Relaxed structures from a DFT study of W on Zn's site in ZnSe (F-43m)

They can include metastable forms and reference structures, such as a clean host or a free molecule. Learned potentials proposed many of the starting structures, and made any amorphous part.

A periodic cell (Se64WZn63, charge +1, atomic moments summing to 2.5 μB), relaxed in r2SCAN:
128
Lattice="-11.333 0 11.333 0 11.333 11.333 -11.333 11.333 0" pbc="T T T"
Zn -2.885 2.869 0.022
Zn -5.673 5.673 0.006
Zn -8.469 8.492 0.042
Zn -5.676 2.842 2.84
Zn -8.494 5.663 2.839
Zn -2.831 5.654 2.835
Zn -5.644 8.474 2.845
Zn -2.862 0.04 2.867
Zn -11.291 8.49 2.868
Zn -8.405 11.272 2.93
Zn -11.343 14.181 2.876
Se -4.247 4.242 4.251
Se -7.079 7.073 4.255
Se -9.902 9.908 4.284
Se -12.742 12.744 4.268
Zn -2.84 8.475 5.649
Zn -5.666 0.014 5.667
Zn -8.492 2.843 5.656
Zn -2.838 2.842 5.68
Zn -11.326 5.673 5.66
Zn -5.665 5.659 5.668
Zn -0.004 5.67 5.673
Zn -14.161 8.505 5.676
Zn -8.488 8.474 5.691
Zn -11.327 11.331 5.696
Zn -5.668 11.312 5.665
Zn -8.497 14.166 5.685
Se -7.082 4.242 7.086
Se -9.917 7.068 7.097
Se -4.25 7.074 7.083
Se -12.747 9.911 7.093
Se -7.083 9.906 7.09
Se -15.578 12.747 7.089
Se -9.913 12.75 7.093
Se -12.747 15.582 7.09
Zn -11.309 2.872 8.446
Zn -2.936 11.269 8.396
Zn -8.468 0.04 8.47
Zn -5.655 2.842 8.496
Zn -14.165 5.681 8.501
Zn -8.497 5.654 8.503
Zn -2.836 5.665 8.498
Zn -16.992 8.506 8.505
Zn -11.328 8.499 8.506
Zn -5.682 8.475 8.494
Zn -0.031 8.498 8.481
Zn -14.161 11.336 8.506
Zn -8.501 11.328 8.503
Zn -11.334 14.167 8.507
Zn -5.683 14.167 8.498
Zn -8.505 17.004 8.507
Se -9.922 4.224 9.931
Se -12.747 7.079 9.92
Se -7.091 7.07 9.921
Se -15.575 9.912 9.92
Se -9.916 9.914 9.918
Se -4.272 9.91 9.911
Se -18.401 12.744 9.924
Se -12.748 12.749 9.919
Se -7.089 12.751 9.915
Se -15.578 15.582 9.92
Se -9.916 15.585 9.918
Se -12.745 18.421 9.921
W -11.365 0.125 11.302
Zn -11.332 5.675 11.334
Zn -5.66 5.67 11.33
Zn -14.161 8.499 11.338
Zn -8.504 8.5 11.33
Zn -2.849 8.499 11.303
Zn -16.973 11.331 11.34
Zn -11.332 11.334 11.334
Zn -5.692 11.333 11.329
Zn -19.793 14.179 11.326
Zn -14.16 14.167 11.332
Zn -8.504 14.168 11.336
Zn -11.331 16.993 11.335
Se -12.736 4.224 12.744
Se -15.57 7.068 12.749
Se -9.918 7.08 12.748
Se -12.748 9.914 12.75
Se -7.089 9.913 12.749
Se -9.917 12.749 12.749
Se -4.261 12.745 12.745
Se -7.085 15.582 12.75
Se -15.574 18.429 12.748
Se -12.713 21.284 12.74
Se -18.385 9.908 12.764
Se -21.173 12.693 12.83
Se -15.575 12.75 12.753
Se -18.41 15.583 12.761
Se -12.748 15.584 12.75
Se -9.915 18.418 12.752
Zn -8.501 5.678 14.165
Zn -11.337 8.5 14.162
Zn -5.673 8.506 14.162
Zn -14.164 11.328 14.165
Zn -8.504 11.337 14.162
Zn -16.983 14.166 14.169
Zn -11.331 14.168 14.161
Zn -14.16 17.003 14.162
Se -12.745 7.069 15.574
Se -15.577 9.906 15.582
Se -9.917 9.913 15.576
Se -7.086 12.748 15.58
Se -18.388 12.764 15.612
Se -12.751 12.751 15.576
Se -21.239 15.583 15.591
Se -15.579 15.595 15.58
Se -9.916 15.582 15.581
Se -18.416 18.42 15.583
Se -12.749 18.425 15.58
Se -15.58 21.249 15.582
Zn -8.504 8.506 16.992
Zn -11.337 11.333 16.973
Zn -14.168 14.167 16.982
Zn -17 17.006 17
Se -12.755 9.909 18.391
Se -9.92 12.745 18.403
Se -15.614 12.765 18.385
Se -18.42 15.596 18.421
Se -12.761 15.592 18.404
Se -21.251 18.428 18.425
Se -15.584 18.421 18.416
Se -18.417 21.249 18.419
Se -12.859 12.75 21.136
Se -15.594 15.591 21.238
Se -18.421 18.427 21.252
Se -21.263 21.285 21.285

A periodic cell (Se64WZn63, charge +3, atomic moments summing to 0.9 μB), relaxed in r2SCAN:
128
Lattice="-11.333 0 11.333 0 11.333 11.333 -11.333 11.333 0" pbc="T T T"
Zn -5.666 5.67 0.013
Zn -2.928 2.933 0.109
Zn -8.409 8.411 0.102
Zn -2.931 0.111 2.929
Zn -5.696 2.864 2.858
Zn -8.484 5.648 2.854
Zn -2.855 5.702 2.856
Zn -11.223 8.398 2.94
Zn -5.644 8.483 2.857
Zn -8.405 11.232 2.932
Zn -0.134 2.97 2.966
Se -4.248 4.253 4.251
Se -7.086 7.085 4.252
Se -9.923 9.922 4.28
Se -12.744 12.747 4.283
Zn -8.484 2.86 5.638
Zn -2.854 8.486 5.641
Zn -5.668 0.016 5.666
Zn -2.852 2.86 5.694
Zn -11.327 5.676 5.661
Zn -5.668 5.671 5.667
Zn -0.01 5.676 5.671
Zn -14.168 8.513 5.69
Zn -8.483 8.486 5.691
Zn -11.331 11.337 5.723
Zn -5.668 11.328 5.666
Zn -8.501 14.164 5.695
Se -7.088 4.253 7.082
Se -9.929 7.087 7.081
Se -4.25 7.085 7.082
Se -12.755 9.918 7.092
Se -7.085 9.927 7.083
Se -15.583 12.745 7.083
Se -9.913 12.755 7.095
Se -12.739 15.586 7.085
Zn -8.405 0.111 8.403
Zn -11.202 2.97 8.367
Zn -0.114 8.398 8.393
Zn -2.933 11.231 8.4
Zn -5.64 2.863 8.474
Zn -2.852 5.648 8.479
Zn -14.169 5.698 8.508
Zn -8.482 5.702 8.477
Zn -16.98 8.508 8.504
Zn -11.331 8.514 8.506
Zn -5.694 8.483 8.476
Zn -14.162 11.344 8.509
Zn -8.506 11.332 8.509
Zn -11.338 14.165 8.51
Zn -5.689 14.169 8.505
Zn -8.5 16.985 8.51
Se -9.923 4.287 9.919
Se -12.756 7.097 9.914
Se -7.084 7.087 9.923
Se -15.578 9.917 9.914
Se -9.919 9.92 9.918
Se -4.282 9.921 9.916
Se -18.386 12.751 9.916
Se -12.749 12.751 9.918
Se -7.091 12.756 9.915
Se -15.583 15.586 9.922
Se -9.913 15.578 9.915
Se -12.745 18.389 9.919
Zn -8.408 2.932 11.224
Zn -2.929 8.41 11.23
Zn -11.335 5.731 11.333
Zn -5.669 5.67 11.32
Zn -14.163 8.515 11.339
Zn -8.506 8.515 11.327
Zn -16.953 11.337 11.334
Zn -11.334 11.338 11.333
Zn -5.716 11.337 11.332
Zn -14.162 14.163 11.326
Zn -8.507 14.164 11.339
Zn -11.334 16.953 11.333
W -11.332 22.652 11.334
Se -12.746 4.288 12.748
Se -15.585 7.087 12.743
Se -18.388 9.921 12.75
Se -12.749 9.921 12.748
Se -21.272 12.695 12.681
Se -9.919 12.751 12.748
Se -4.282 12.751 12.75
Se -7.086 15.587 12.744
Se -9.924 18.389 12.748
Se -12.756 21.298 12.695
Se -9.914 7.098 12.753
Se -7.09 9.917 12.752
Se -15.579 12.756 12.752
Se -18.421 15.584 12.76
Se -12.756 15.577 12.751
Se -15.587 18.419 12.759
Zn -8.5 5.699 14.158
Zn -11.339 8.514 14.16
Zn -5.689 8.508 14.162
Zn -14.164 11.332 14.156
Zn -8.507 11.344 14.157
Zn -16.983 14.168 14.161
Zn -11.331 14.164 14.156
Zn -14.17 16.983 14.156
Se -12.74 7.087 15.585
Se -15.584 9.927 15.583
Se -9.914 9.918 15.574
Se -7.085 12.745 15.583
Se -18.419 12.767 15.582
Se -12.756 12.755 15.571
Se -21.226 15.589 15.587
Se -15.589 15.59 15.583
Se -9.93 15.586 15.582
Se -18.414 18.418 15.586
Se -12.774 18.423 15.578
Se -15.585 21.241 15.582
Zn -11.338 11.338 16.943
Zn -8.502 8.513 16.976
Zn -14.17 14.164 16.971
Zn -17.001 17.005 17
Se -12.746 9.923 18.386
Se -9.924 12.748 18.383
Se -15.584 12.768 18.418
Se -18.414 15.59 18.417
Se -12.776 15.588 18.413
Se -21.229 18.424 18.421
Se -15.588 18.418 18.414
Se -18.417 21.241 18.417
Se -15.581 15.583 21.238
Se -18.415 18.419 21.241
Se -12.726 12.692 21.321
Se -21.249 21.296 21.303

A periodic cell (Se27WZn26, charge +3, net moment 1 μB), relaxed in HSE06 with forces of up to 0.24 eV/Å left:
54
Lattice="-8.4998 0 8.4998 0 8.4998 8.4998 -8.4998 8.4998 0" pbc="T T T"
Zn -2.913 2.926 0.112
Zn -5.583 5.59 0.098
Zn -5.665 2.851 2.839
Zn -2.846 5.669 2.841
Zn -2.916 0.117 2.918
Zn -8.399 5.588 2.917
Zn -5.586 8.408 2.917
Zn -0.13 2.971 2.96
Se -4.249 4.247 4.248
Se -7.092 7.092 4.268
Se -9.897 9.908 4.276
Zn -8.381 2.958 5.543
Zn -5.585 0.116 5.576
Zn -0.101 5.596 5.58
Zn -2.922 8.408 5.571
Zn -2.836 2.851 5.657
Zn -11.319 5.701 5.689
Zn -5.656 5.666 5.652
Zn -8.493 8.504 5.708
Zn -5.682 11.318 5.697
Se -7.101 4.278 7.083
Se -9.916 7.089 7.083
Se -4.271 7.096 7.082
Se -12.727 9.909 7.088
Se -7.082 9.916 7.087
Se -9.901 12.731 7.088
Zn -5.592 2.924 8.379
Zn -2.922 5.587 8.392
Zn -8.5 5.719 8.496
Zn -11.301 8.505 8.498
Zn -5.7 8.506 8.495
Zn -8.5 11.302 8.498
W -8.495 16.962 8.497
Se -15.622 9.853 9.824
Se -9.902 4.28 9.908
Se -12.729 7.095 9.911
Se -7.085 7.091 9.911
Se -9.917 9.916 9.908
Se -4.272 9.91 9.906
Se -12.76 12.745 9.927
Se -7.096 12.731 9.908
Se -9.94 15.626 9.856
Zn -5.682 5.702 11.302
Zn -8.508 8.506 11.287
Zn -11.321 11.317 11.295
Se -9.909 7.095 12.727
Se -12.753 9.949 12.745
Se -7.102 9.909 12.721
Se -9.954 12.756 12.737
Se -12.749 15.57 12.748
Se -15.545 12.761 12.76
Se -12.74 12.747 15.566
Se -15.565 15.625 15.637
Se -9.872 9.841 15.679

A periodic cell (Se27WZn26, charge +2, net moment 2 μB), relaxed in HSE06:
54
Lattice="-8.4998 0 8.4998 0 8.4998 8.4998 -8.4998 8.4998 0" pbc="T T T"
Zn -2.885 2.893 0.078
Zn -5.604 5.613 0.07
Zn -5.662 2.847 2.839
Zn -2.842 5.668 2.843
Zn -2.893 0.082 2.892
Zn -0.075 2.895 2.886
Zn -8.433 5.613 2.895
Zn -5.613 8.444 2.887
Se -4.248 4.247 4.251
Se -7.085 7.089 4.264
Se -9.908 9.911 4.268
Zn -5.606 0.082 5.606
Zn -8.425 2.893 5.615
Zn -0.069 5.614 5.605
Zn -2.886 8.442 5.614
Zn -2.837 2.846 5.661
Zn -11.316 5.687 5.684
Zn -5.658 5.668 5.656
Zn -8.499 8.505 5.691
Zn -5.684 11.322 5.684
Se -7.087 4.271 7.087
Se -9.913 7.086 7.086
Se -4.265 7.09 7.086
Se -12.73 9.911 7.09
Se -7.086 9.913 7.087
Se -9.909 12.735 7.089
Zn -5.614 2.894 8.421
Zn -2.895 5.614 8.428
Zn -8.5 5.699 8.499
Zn -11.309 8.505 8.501
Zn -5.691 8.505 8.499
Zn -8.5 11.316 8.5
W -8.493 16.951 8.506
Se -9.912 4.271 9.914
Se -12.734 7.089 9.915
Se -7.085 7.086 9.915
Se -15.609 9.898 9.886
Se -9.912 9.913 9.914
Se -4.268 9.912 9.911
Se -12.752 12.743 9.93
Se -7.088 12.735 9.912
Se -9.924 15.581 9.921
Zn -5.683 5.687 11.315
Zn -8.501 8.505 11.308
Zn -11.316 11.322 11.315
Se -9.913 7.09 12.736
Se -7.089 9.912 12.732
Se -15.567 12.743 12.748
Se -12.748 9.938 12.751
Se -9.932 12.742 12.754
Se -12.748 15.569 12.751
Se -9.882 9.889 15.622
Se -12.745 12.742 15.569
Se -15.574 15.581 15.578

A periodic cell (Se27WZn26), relaxed in HSE06:
54
Lattice="-8.4998 0 8.4998 0 8.4998 8.4998 -8.4998 8.4998 0" pbc="T T T"
Zn -2.844 2.848 0.004
Zn -5.656 5.658 0.006
Zn -5.663 2.832 2.836
Zn -0.003 2.847 2.843
Zn -8.492 5.657 2.845
Zn -5.648 8.496 2.851
Se -9.916 9.913 4.248
Se -4.248 4.246 4.251
Se -7.081 7.081 4.254
Zn -2.852 8.496 5.648
Zn -8.495 2.848 5.656
Zn -2.835 2.833 5.665
Zn -11.332 5.68 5.668
Zn -5.666 5.669 5.668
Zn -0.005 5.66 5.658
Zn -8.502 8.508 5.664
Zn -5.675 11.341 5.673
Se -7.082 4.251 7.084
Se -9.914 7.084 7.085
Se -4.251 7.082 7.084
Se -12.751 9.913 7.083
Se -7.084 9.914 7.085
Se -9.917 12.743 7.082
Zn -5.658 2.845 8.497
Zn -8.5 5.673 8.5
Zn -2.841 5.66 8.496
Zn -11.335 8.508 8.498
Zn -5.664 8.508 8.501
Zn -8.5 11.341 8.499
W -8.498 16.995 8.498
Se -9.915 4.25 9.917
Se -12.745 7.081 9.919
Se -7.084 7.085 9.916
Se -15.576 9.914 9.924
Se -9.914 9.914 9.916
Se -4.246 9.912 9.918
Se -12.75 12.75 9.919
Se -7.079 12.742 9.92
Se -9.906 15.573 9.912
Zn -11.332 5.669 11.333
Zn -5.668 5.679 11.33
Zn -8.499 8.508 11.335
Zn -11.327 11.34 11.324
Zn -11.333 16.995 11.334
Se -9.916 7.081 12.748
Se -15.578 12.75 12.749
Se -12.749 9.939 12.75
Se -7.081 9.912 12.753
Se -9.923 12.749 12.751
Se -12.75 15.589 12.75
Zn -14.166 16.995 14.167
Se -9.924 9.918 15.575
Se -12.748 12.75 15.578
Se -15.588 15.573 15.592

A periodic cell (Se27WZn26, net moment 4 μB), relaxed in HSE06:
54
Lattice="-8.4998 0 8.4998 0 8.4998 8.4998 -8.4998 8.4998 0" pbc="T T T"
Zn -5.655 5.646 0.021
Zn -5.656 2.816 2.839
Zn -2.84 5.674 2.835
Zn -5.655 8.5 2.849
Zn -8.471 5.639 2.855
Se -9.918 9.904 4.24
Se -4.249 4.238 4.251
Se -7.078 7.081 4.254
Zn -8.488 2.874 5.645
Zn -0.029 5.639 5.644
Zn -2.843 2.817 5.661
Zn -11.332 5.681 5.669
Zn -5.659 5.674 5.665
Zn -8.498 8.507 5.664
Se -7.081 4.262 7.085
Se -9.917 7.091 7.084
Se -4.244 7.083 7.082
Se -12.766 9.903 7.084
Se -7.08 9.909 7.083
Se -9.921 12.723 7.08
W -8.494 0.054 8.503
Zn -11.347 2.869 8.505
Zn -5.652 2.869 8.494
Zn -2.844 5.646 8.478
Zn -8.5 5.685 8.499
Zn -11.339 8.506 8.501
Zn -5.661 8.507 8.498
Zn -8.5 11.329 8.5
Se -9.917 4.262 9.916
Se -12.753 7.082 9.919
Se -7.082 7.091 9.916
Se -9.918 9.909 9.918
Se -4.231 9.903 9.917
Se -7.076 12.723 9.922
Se -12.747 12.755 9.928
Se -9.889 15.503 9.906
Se -15.523 9.991 9.991
Zn -5.668 5.682 11.33
Zn -8.502 8.507 11.336
Zn -11.335 11.334 11.333
Zn -11.308 16.978 11.312
Zn -8.514 2.875 11.356
Se -9.92 7.082 12.747
Se -9.931 12.754 12.749
Se -12.748 9.927 12.751
Se -7.08 9.905 12.762
Se -15.567 12.755 12.751
Se -12.748 15.596 12.751
Zn -11.343 8.503 14.151
Zn -14.165 11.334 14.166
Zn -14.191 16.977 14.187
Se -9.972 9.988 15.514
Se -12.75 12.755 15.572
Se -15.608 15.5 15.593

A periodic cell (Se27WZn26, charge +4), relaxed in HSE06 with forces of up to 0.12 eV/Å left:
54
Lattice="-8.4998 0 8.4998 0 8.4998 8.4998 -8.4998 8.4998 0" pbc="T T T"
Zn -5.561 5.562 0.136
Zn -3.002 3.002 0.174
Zn -5.659 2.843 2.841
Zn -2.843 5.656 2.846
Zn -8.364 5.558 2.943
Zn -2.954 0.152 2.957
Zn -0.165 2.989 2.99
Zn -5.531 8.352 2.969
Se -4.247 4.237 4.252
Se -7.09 7.087 4.283
Se -9.895 9.894 4.288
Zn -5.538 0.153 5.539
Zn -8.329 2.996 5.504
Zn -2.987 8.343 5.514
Zn -0.137 5.558 5.556
Zn -2.837 2.843 5.662
Zn -11.305 5.707 5.695
Zn -5.654 5.655 5.656
Zn -8.49 8.495 5.721
Zn -5.705 11.31 5.702
Se -7.1 4.278 7.102
Se -9.911 7.086 7.088
Se -4.281 7.091 7.095
Se -12.711 9.893 7.103
Se -7.089 9.911 7.089
Se -9.9 12.714 7.098
Zn -5.511 2.987 8.334
Zn -2.943 5.557 8.361
Zn -8.5 5.729 8.499
Zn -11.279 8.495 8.509
Zn -5.722 8.499 8.492
Zn -8.498 11.287 8.502
W -8.488 16.947 8.507
Se -15.674 9.832 9.818
Se -9.898 4.279 9.9
Se -12.717 7.088 9.91
Se -7.087 7.087 9.913
Se -9.911 9.91 9.911
Se -4.284 9.894 9.899
Se -7.094 12.714 9.906
Se -9.88 15.633 9.875
Se -12.742 12.755 9.95
Zn -5.694 5.706 11.304
Zn -8.508 8.498 11.277
Zn -11.298 11.31 11.295
Se -9.905 7.091 12.719
Se -7.101 9.894 12.715
Se -12.753 9.964 12.747
Se -9.952 12.756 12.742
Se -12.748 15.558 12.749
Se -15.548 12.757 12.757
Se -12.76 12.759 15.546
Se -15.619 15.634 15.623
Se -9.804 9.811 15.702

A periodic cell (Se27WZn26, charge -2), relaxed in HSE06 with forces of up to 0.14 eV/Å left:
54
Lattice="-8.4998 0 8.4998 0 8.4998 8.4998 -8.4998 8.4998 0" pbc="T T T"
Zn -2.854 2.829 0.069
Se -4.255 4.225 4.246
Se -7.077 7.063 4.237
Se -9.917 9.902 4.246
Zn -8.422 2.83 5.645
Zn -2.853 8.319 5.646
Zn -8.493 8.487 5.641
Zn -5.686 5.651 5.67
Zn -11.335 11.315 5.668
Se -7.054 4.231 7.111
Se -4.27 7 7.125
Se -9.918 7.07 7.083
Se -12.758 9.901 7.084
Se -7.077 9.899 7.084
Se -9.918 12.726 7.083
Zn -8.505 5.643 8.496
Zn -11.359 8.487 8.507
Zn -5.654 8.488 8.503
Zn -8.491 11.342 8.508
Zn -14.196 11.263 8.575
Zn -11.258 14.182 8.577
Se -15.686 9.816 9.819
Se -9.799 15.699 9.767
Se -9.892 4.23 9.944
Se -12.767 7.065 9.922
Se -7.079 7.057 9.92
Se -9.916 9.899 9.923
Se -4.24 9.863 9.948
Se -12.739 12.727 9.928
Se -7.071 12.73 9.931
Zn -11.335 5.651 11.311
Zn -8.497 8.488 11.344
Zn -14.216 8.563 11.287
Zn -16.929 11.266 11.308
Zn -5.669 11.287 11.327
Zn -8.557 14.228 11.254
Zn -11.247 16.901 11.289
Zn -11.327 11.328 11.375
Zn -14.146 14.15 11.353
Se -9.877 7 12.726
Se -9.884 12.763 12.737
Se -12.744 9.877 12.755
Se -7.05 9.863 12.755
Se -15.57 12.728 12.762
Se -12.743 15.59 12.76
Zn -14.124 11.327 14.172
Zn -11.34 14.136 14.161
Zn -16.927 14.181 14.239
Zn -14.217 16.9 14.254
Se -10.22 10.129 15.269
Se -12.765 12.765 15.619
Se -15.742 15.7 15.702
W -8.812 8.828 16.693
Zn -14.252 14.23 16.942

A periodic cell (Se27WZn26, charge -1, net moment 1 μB), relaxed in HSE06:
54
Lattice="-8.4998 0 8.4998 0 8.4998 8.4998 -8.4998 8.4998 0" pbc="T T T"
Zn -2.833 5.647 2.814
Zn -5.654 8.482 2.85
Zn -8.472 11.311 2.838
Se -4.257 4.23 4.244
Se -9.927 9.898 4.237
Se -7.087 7.06 4.25
Zn -8.506 8.496 5.648
Zn -2.876 8.452 5.621
Zn -5.683 5.647 5.671
Zn -11.34 11.315 5.662
Se -7.09 4.213 7.085
Se -9.921 7.072 7.08
Se -4.259 7.052 7.084
Se -12.767 9.898 7.074
Se -7.09 9.904 7.078
Se -9.927 12.736 7.073
W -8.559 0.14 8.445
Zn -8.509 5.645 8.491
Zn -11.355 8.496 8.494
Zn -5.664 8.496 8.491
Zn -14.167 11.308 8.532
Zn -8.507 11.342 8.494
Zn -2.87 11.335 8.475
Zn -11.305 14.181 8.527
Se -9.916 4.213 9.91
Se -12.754 7.061 9.912
Se -7.093 7.069 9.907
Se -9.924 9.905 9.909
Se -4.245 9.892 9.916
Se -12.75 12.749 9.911
Se -7.084 12.734 9.917
Se -9.85 15.611 9.853
Se -15.554 9.877 9.952
Zn -5.667 5.665 11.332
Zn -8.509 8.496 11.334
Zn -11.343 11.334 11.329
Zn -5.673 11.311 11.324
Zn -8.525 14.181 11.303
Zn -11.302 16.935 11.297
Se -9.917 7.052 12.737
Se -12.757 9.923 12.743
Se -15.586 12.75 12.75
Se -9.933 12.759 12.731
Se -12.758 15.592 12.743
Se -7.083 9.892 12.751
Zn -8.52 11.337 14.126
Zn -14.17 11.334 14.158
Zn -16.977 14.18 14.19
Zn -11.348 14.168 14.154
Zn -14.207 16.935 14.197
Se -10.026 9.95 15.468
Se -12.771 12.76 15.571
Se -15.654 15.613 15.646
Zn -14.204 14.184 16.973

A periodic cell (Se27WZn26, charge -1, net moment 5 μB), relaxed in HSE06 with forces of up to 0.12 eV/Å left:
54
Lattice="-8.4998 0 8.4998 0 8.4998 8.4998 -8.4998 8.4998 0" pbc="T T T"
Zn -8.497 11.309 2.825
Zn -5.641 8.463 2.86
Se -4.257 4.237 4.244
Se -9.925 9.895 4.245
Se -7.091 7.051 4.25
Zn -2.887 8.462 5.612
Zn -5.685 5.645 5.675
Zn -8.503 8.491 5.655
Zn -11.341 11.317 5.661
Se -7.099 4.218 7.083
Se -9.921 7.071 7.079
Se -4.258 7.054 7.08
Se -12.758 9.894 7.075
Se -7.091 9.904 7.079
Se -9.927 12.735 7.072
W -8.534 0.237 8.479
Zn -8.509 5.652 8.491
Zn -11.347 8.491 8.497
Zn -5.668 8.492 8.488
Zn -14.177 11.309 8.504
Zn -8.507 11.337 8.494
Zn -2.844 11.314 8.482
Zn -11.322 14.168 8.517
Se -9.917 4.218 9.901
Se -12.752 7.051 9.908
Se -7.095 7.073 9.905
Se -9.922 9.904 9.909
Se -4.254 9.895 9.91
Se -12.756 12.743 9.909
Se -7.084 12.735 9.916
Se -9.924 15.565 9.911
Se -15.467 9.953 10.034
Zn -11.327 5.645 11.313
Zn -5.673 5.657 11.328
Zn -8.513 8.492 11.331
Zn -11.344 11.34 11.329
Zn -5.673 11.314 11.325
Zn -8.527 14.172 11.307
Zn -11.32 16.967 11.307
Se -9.921 7.053 12.74
Se -12.765 9.926 12.735
Se -7.09 9.895 12.743
Se -15.59 12.742 12.744
Se -9.924 12.749 12.735
Se -12.758 15.568 12.742
Zn -14.171 11.34 14.157
Zn -8.517 11.316 14.152
Zn -16.983 14.17 14.178
Zn -11.346 14.155 14.155
Zn -14.196 16.966 14.179
Se -10.073 9.975 15.422
Se -12.766 12.749 15.579
Se -15.596 15.571 15.579
Zn -14.197 14.174 16.97

A periodic cell (Se27WZn26, net moment 2 μB), relaxed in HSE06:
54
Lattice="-8.4998 0 8.4998 0 8.4998 8.4998 -8.4998 8.4998 0" pbc="T T T"
Zn -2.824 5.636 2.818
Zn -8.49 5.683 2.821
Zn -5.608 8.441 2.897
Zn -8.495 11.343 2.867
Se -4.247 4.233 4.253
Se -7.078 7.057 4.275
Se -9.912 9.904 4.253
Zn -2.898 8.434 5.597
Zn -5.671 5.635 5.687
Zn -11.335 5.682 5.667
Zn -0.003 5.682 5.681
Zn -8.494 8.502 5.672
Zn -11.332 11.325 5.67
Zn -5.672 11.34 5.671
Se -7.09 4.212 7.101
Se -9.912 7.079 7.09
Se -4.257 7.059 7.09
Se -12.752 9.904 7.086
Se -7.08 9.914 7.088
Se -9.913 12.742 7.083
W -8.521 0.211 8.478
Zn -8.5 5.663 8.5
Zn -11.335 8.502 8.504
Zn -5.663 8.503 8.499
Zn -14.134 11.337 8.517
Zn -8.497 11.341 8.502
Zn -2.878 11.35 8.493
Zn -11.301 14.184 8.505
Zn -5.695 14.186 8.502
Se -9.905 4.212 9.904
Se -12.737 7.059 9.917
Se -7.084 7.078 9.913
Se -9.915 9.914 9.915
Se -4.241 9.901 9.92
Se -7.078 12.74 9.924
Se -12.733 12.768 9.92
Se -9.851 15.624 9.87
Se -15.485 9.902 10.023
Zn -5.664 5.68 11.332
Zn -8.502 8.504 11.329
Zn -11.327 11.34 11.329
Zn -5.662 11.323 11.334
Zn -11.307 16.971 11.32
Se -9.915 7.058 12.73
Se -12.75 9.938 12.749
Se -9.922 12.771 12.735
Se -7.08 9.902 12.751
Se -15.578 12.766 12.761
Se -12.748 15.595 12.751
Zn -8.494 11.357 14.12
Zn -14.185 16.972 14.186
Se -10.041 9.941 15.449
Se -12.769 12.773 15.578
Se -15.641 15.624 15.635

A periodic cell (Se27WZn26, net moment 4 μB), relaxed in HSE06 with forces of up to 0.13 eV/Å left:
54
Lattice="-8.4998 0 8.4998 0 8.4998 8.4998 -8.4998 8.4998 0" pbc="T T T"
Zn -5.677 5.665 0.016
Zn -2.83 5.647 2.825
Zn -8.476 5.66 2.835
Zn -11.309 8.491 2.816
Zn -5.635 8.469 2.87
Se -9.904 9.901 4.246
Se -4.247 4.227 4.253
Se -7.076 7.065 4.262
Zn -8.498 2.871 5.632
Zn -2.87 8.468 5.625
Zn -5.667 5.647 5.678
Zn -11.335 5.678 5.666
Zn -0.021 5.659 5.666
Zn -8.492 8.498 5.671
Zn -11.338 11.308 5.666
Se -7.082 4.231 7.09
Se -9.913 7.076 7.088
Se -4.248 7.066 7.083
Se -12.761 9.9 7.096
Se -7.078 9.913 7.085
Se -9.922 12.726 7.077
W -8.512 0.164 8.49
Zn -8.499 5.662 8.501
Zn -2.82 5.664 8.485
Zn -11.333 8.497 8.507
Zn -5.663 8.498 8.495
Zn -8.498 11.335 8.502
Zn -14.14 11.359 8.511
Se -9.913 4.232 9.914
Se -12.747 7.066 9.919
Se -7.082 7.077 9.915
Se -9.917 9.913 9.918
Se -4.235 9.902 9.908
Se -7.072 12.727 9.927
Se -12.731 12.77 9.919
Se -9.881 15.547 9.898
Se -15.481 9.984 10.03
Zn -5.664 5.676 11.334
Zn -8.505 8.498 11.331
Zn -11.333 11.339 11.332
Zn -5.658 11.31 11.337
Zn -8.498 2.864 11.363
Se -9.919 7.065 12.741
Se -12.752 9.927 12.748
Se -9.923 12.77 12.734
Se -7.09 9.903 12.758
Se -15.578 12.769 12.765
Se -12.749 15.602 12.75
Zn -14.168 11.339 14.165
Zn -14.188 16.99 14.186
Se -10.029 9.996 15.46
Se -12.768 12.771 15.578
Se -15.616 15.546 15.603
Zn -11.363 11.367 16.993

A periodic cell (Se27WZn26, charge +1, net moment 1 μB), relaxed in HSE06:
54
Lattice="-8.4998 0 8.4998 0 8.4998 8.4998 -8.4998 8.4998 0" pbc="T T T"
Zn -2.854 2.866 0.03
Zn -5.631 5.638 0.033
Zn -5.667 2.845 2.837
Zn -2.839 5.673 2.836
Zn -2.86 0.041 2.857
Zn -0.047 2.88 2.865
Zn -8.463 5.644 2.863
Zn -5.637 8.478 2.864
Se -4.251 4.252 4.248
Se -7.088 7.091 4.254
Se -9.913 9.917 4.255
Zn -5.645 0.04 5.636
Zn -8.462 2.879 5.629
Zn -0.044 5.644 5.629
Zn -2.869 8.478 5.631
Zn -2.838 2.844 5.659
Zn -11.328 5.689 5.673
Zn -5.667 5.672 5.658
Zn -8.501 8.512 5.677
Zn -5.678 11.336 5.678
Se -7.09 4.265 7.081
Se -9.918 7.091 7.082
Se -4.263 7.089 7.078
Se -12.747 9.92 7.081
Se -7.085 9.919 7.085
Se -9.915 12.744 7.082
Zn -5.653 2.866 8.464
Zn -2.872 5.641 8.461
Zn -8.503 5.693 8.496
Zn -11.329 8.513 8.494
Zn -5.676 8.513 8.498
Zn -8.502 11.333 8.496
W -8.498 16.978 8.498
Se -9.916 4.266 9.913
Se -12.742 7.089 9.916
Se -7.086 7.091 9.912
Se -15.591 9.911 9.912
Se -9.918 9.919 9.91
Se -4.258 9.921 9.915
Se -12.759 12.749 9.917
Se -7.087 12.744 9.914
Se -9.934 15.578 9.906
Zn -5.677 5.689 11.319
Zn -8.504 8.512 11.316
Zn -11.328 11.337 11.313
Se -9.917 7.092 12.74
Se -12.751 9.942 12.747
Se -7.091 9.917 12.741
Se -15.574 12.753 12.748
Se -9.931 12.753 12.745
Se -12.751 15.586 12.747
Se -9.912 9.909 15.587
Se -12.743 12.748 15.574
Se -15.569 15.573 15.587
